Calculated properties

* MgAg2Cd (space group Fm-3m): PBEsol a-axis lattice constant 6.585 Å, ρ 8.197 g/cc, avg. NN distance r_NN 2.852 Å, smallest interatomic separation 2.852 Å [lab value: a = 6.639 Å (diffraction)]
* SnPbSSe(11-20) surface (space group P3m1), film thickness 8.2 Å: PBE (remark: doubtful: it includes the strain energy of another functional's geometry) surface energy 0.22 J/m2